Calculated properties

| Formula | Space group | System | experiment | Functional | Remark | Result |
|---|---|---|---|---|---|---|
| TaVSe5 | I4mm | at 6 GPa | - | TPSS | - | magnetic moment per atom 0.0 Bohr magnetons per atom |
| La3Ti2N3O4 | I-4m2 | at 12 GPa | - | PET-OMat-S (machine-learned potential) | - | average volume per atom 13 Å^3/atom |
| LiZnP | F-43m | -2% biaxial strain in the (001) plane | - | GGA-PBE | - | m_e* 0.32 m_e |
| chalcopyrite MgSiAs2 | I-42d | - | - | GGA-PBE | - | m_e* 0.35 m_e |
| NbTi3O8 | P2/m | - | - | GGA-PBEsol | - | mass density 4.721 g/cm3; mean nearest-neighbour distance 1.964 Å; lattice constant a 4.659 Å; lattice constant b 2.951 Å; c 9.325 Å; β (conventional cell) 90.56 deg |
| Ge3HfTi2O9 | P4/mmm | - | - | GGA-PBE | - | harmonic mean of the directional hole effective masses 1.585 m_e |
| cubic Mg2Sn | - | at 2 GPa | Mg2Sn (antifluorite, Fm-3m) at ambient pressure: highest zone-centre phonon 221 cm⁻¹ (ceramic, 300 K, Raman spectroscopy) | GGA-PBEsol | without LO-TO splitting | top zone-centre optical mode 245 cm⁻¹ |
| FeCo2Ni | P4/mmm | - | - | GGA-PBEsol | - | electronic density of states near the Fermi level (within about 0.2 eV) 1.137 states/eV per atom; average electron speed at the Fermi level 2.839 10⁵ m/s; near-E_F spin polarization -63.82 %; maximum local spin moment 2.372 μB |